Calculated properties

CoLiMnO₄ (Imma) / DFT-r2SCAN / calculated least direct gap: 1.34 eV
Bi2TiO5 (Cmc21) / DFT-r2SCAN / formation energy: -2.08 eV per atom
zinc-blende cadmium selenide / DFT-r2SCAN / volume: 28.9 Å³ per atom; vs experiment: CdSe (P63mc): volume 28.05 Å³/atom (diffraction)
AlCdGaTe₄ (I-4) / DFT-r2SCAN / bulk modulus: 31 GPa